DFT results

Calculations on hexagonal Cr1 Mo3 N4 in P-6m2, no. 187 with MACE-MPA-0 (machine-learned potential) yield an atomic volume of 9.6 Å^3/atom.
With PET-MAD-S 1.6 (machine-learned potential), we obtain for δ-caesium lead triiodide in Pnma, no. 62 an atomic volume of 46.1 Å^3/atom. Experimentally, it has a volume of 47.46 Å³/atom (295 K, diffraction).
With DFT (r2SCAN), we obtain for ZrNb3B8 in P6/mmm an atomic volume of 9.5 Å^3/atom.
Calculations on rhombohedral ordered Ga0.5Al0.5Sb in R3m, no. 160 with PET-OMat-S+D3(BJ) (machine-learned potential) yield an atomic volume of 29.0 Å^3/atom.